Ge [Ia-3], (110) surface, 9.8 Å film, hydrogen-capped
functional: PET-OMat-S (machine-learned potential)
E$_{surf}$ with the bulk solid and H$_2$ molecules as reference states: 0.339 J m⁻²

3R-copper indium oxide, $\mathrm{O_{i}}^{0}$ defect, relative to the pure elements, supercell of 28 atoms
functional: RPBE
remark: doubtful: it includes the strain energy of another functional's geometry
ΔE$_f$: 0.3 eV

YNi2 [Fd-3m]
functional: PBE
enthalpy of formation: -0.4 eV per atom

tetragonal intermetallic PdPb$_2$ [I4/mcm, No. 140]
functional: PET-OMAD-S (machine-learned potential)
V/N: 23 Å^3/atom
experimental value: volume 22.95 Å³/atom (diffraction)

tetragonal ZnCdSi$_2$Bi$_4$ [I$\bar{4}$, No. 82]
functional: PBE+D3(BJ)
remark: doubtful: it includes the strain energy of another functional's geometry
enthalpy of mixing ΔH$_{mix}$ from the I$\bar{4}$2d end members CdSiBi$_2$ and ZnSiBi$_2$: 5.611 meV/atom

NaCl-type lanthanum monoselenide, $\mathrm{Vac_{Se}}^{0}$ defect, 32-atom simulation cell
functional: PBE
mean outward NN displacement Δr around the defect: 0.020 Å
maximum change in position of a host atom: 0.020 Å

Ge2SbAlSe5 [P3m1]
functional: HSE06@PBE
computed band-gap energy: 0.6 eV

orthorhombic cadmium zinc oxide CdZnO$_2$ [Pmm2, No. 25], $\mathrm{O_{i}}^{0}$ defect, biaxially strained by +1% in the (100) plane (ordered-cell indices), supercell of 32 atoms
functional: r2SCAN
computed width of the largest electronic gap close to E$_F$: 0.443 eV
computed gap between the highest occupied and lowest unoccupied levels: 0.443 eV

B1 rubidium chloride, (001)-oriented surface, 16.7 Å slab
functional: PBE
electron affinity (EA): 1.3 eV
experimental value: RbCl (Fm-3m): electron affinity 0.5 eV (film, photoelectric yield with synchrotron radiation)

chromium(IV) oxide, thin film exposing the (100) face, about 9 Å thick, with sulfur in place of the outermost oxygen
functional: PBEsol
work function: 5.7 eV

tetragonal WSi2 [I4/mmm], Ga substituting for Si, 1 in 18
functional: r2SCAN
remark: doubtful
electronic DOS in a window of about ±0.4 eV centered on the Fermi energy: 0.156 states/eV per atom

orthorhombic magnesium zinc oxide Mg$_2$ZnO$_3$ [Immm, No. 71], (001)-oriented surface, 13.6 Å slab
functional: PBE
mean nearest-neighbour distance: 2.077 Å
film thickness (nucleus to nucleus): 12.12 Å
minimum atomic pair distance r$_{min}$: 2.011 Å

orthorhombic intermetallic CoNiCu [Imm2, No. 44], (010)-oriented surface, 8.8 Å slab
functional: PBEsol
magnetic moment per atom: 0.8 μB/atom

tetragonal SrCdGeTe$_4$ [P$\bar{4}$2m, No. 111], (100)-oriented surface, 21.0 Å slab
functional: PBE
surface energy per unit area: 0.1 J m⁻²

3R-niobium disulphide, freestanding sheet, 2L
functional: optB88-vdW
remark: doubtful: the result may have an error that comes from the set-up or the analysis
work function: 6.3 eV

cubic cesium rubidium tin iodide CsRbSnI$_6$ [F$\bar{4}$3m, No. 216], $\mathrm{Hf_{Sn}}$ defect, on 1 of 4 sublattice sites
functional: MACE-MPA-0 (machine-learned potential)
substitution energy: -3.0 eV

Fe2CoNi [I-4m2], (100) surface, 6.9 Å film
functional: MEAM (force field)
surface energy per unit area: 2.3 J m⁻²

monoclinic intermetallic FeCo$_2$Ni$_3$ [C2/m, No. 12], (100)-oriented surface, 6.0 Å slab
functional: PBEsol
mean nearest-neighbour distance: 2.422 Å
film thickness (nucleus to nucleus): 4.071 Å
minimum atomic pair distance r$_{min}$: 2.409 Å

Y2Sc2AlN5 [R3m], Hf substituting for Y (site 1 of 2), 1 in 6
functional: PBEsol
lattice parameter a: 3.214 Å
c-axis lattice parameter: 39.07 Å
average of the 6 shortest interatomic distances from the doping site: 2.223 Å
change in cell volume per atom: -1.530 %

tetragonal intermetallic YPtGa$_3$ [I$\bar{4}$m2, No. 119], $\mathrm{Pt_{Ga}}^{0}$ defect (5-fold site), relative to the pure elements, supercell of 25 atoms
functional: LDA
remark: doubtful: it includes the strain energy of another functional's geometry
ΔE$_f$: -0.3 eV

Pt$_4$SeS$_7$, freestanding sheet
functional: PBE
remark: doubtful
valence band maximum below the vacuum level: 6.3 eV

cubic intermetallic IrPd$_3$ [Pm$\bar{3}$m, No. 221]
functional: LDA
electronic DOS in a window of about ±0.4 eV centered on the Fermi energy: 1.368 states/eV per atom
enthalpy of mixing ΔH$_{mix}$ with respect to pure Fm$\bar{3}$m palladium and Fm$\bar{3}$m iridium: 129.8 meV/atom

tetragonal intermetallic RuCuAl$_4$ [I422, No. 97], (100)-oriented surface, 6.0 Å slab
functional: vdW-DF-C09
work function: 4.2 eV

cubic intermetallic InMo$_7$ [Im$\bar{3}$m, No. 229]
functional: PBE
enthalpy of formation: 0.2 eV per atom

monoclinic nickel ditelluride [C2/m, No. 12]
functional: PBE+D3(BJ)
electronic DOS in a window of about ±0.4 eV centered on the Fermi energy: 0.541 states/eV per atom
isotropically averaged Drude plasma energy: 5.449 eV
bulk resistivity × MFP, directional mean: 12.29 10⁻¹⁶ Ω m²

tetragonal thorium orthogermanate [I4$_1$/a, No. 88], (001)-oriented surface, 11.5 Å slab
functional: PBEsol
valence band maximum below the vacuum level: 6.8 eV

Hf2TiSiO8 [Imm2]
functional: PBEsol
remark: doubtful
m$_e$*: 1.34 m0

LaRu2Al2B [P4/mmm], Co substituting for Ru, 1 in 8
functional: PBE
electronic DOS in a window of about ±0.4 eV centered on the Fermi energy: 0.442 states/eV per atom

orthorhombic LaSO [Cmce, No. 64], (110)-oriented surface, 5.4 Å slab
functional: PBEsol
valence band maximum below the vacuum level: 4.0 eV

tetragonal bismuth oxyselenide [I4/mmm, No. 139]
functional: PBE
computed direct band gap: 1.515 eV

trigonal intermetallic Ag$_2$PdSn [P3m1, No. 156]
functional: PBEsol
enthalpy of formation: -0.1 eV per atom

monoclinic palladium tantalum niobium selenide PdTaNbSe$_6$ [Cm, No. 8]
functional: PBE+D3(BJ)
enthalpy of formation: -0.7 eV per atom